Computed values

| formula | symmetry | case | method | result | experiment |
|---|---|---|---|---|---|
| Y<sub>2</sub>InAl<sub>2</sub>N<sub>5</sub> | R3m, #160 | at the lattice parameters of Sc<sub>2</sub>InAl<sub>2</sub>N<sub>5</sub> | DFT-PBEsol | mean NN distance 2.150 Å; mean Y-site bond distance (CN = 6) 2.265 Å | - |
| klockmannite copper monoselenide | P6<sub>3</sub>/mmc, #194 | +1.5% isotropic strain within the (0001) plane | DFT (r2SCAN) | average volume per atom 20.4 Å^3/atom | unstrained CuSe (P63/mmc): volume 19.31 Å³/atom (diffraction) |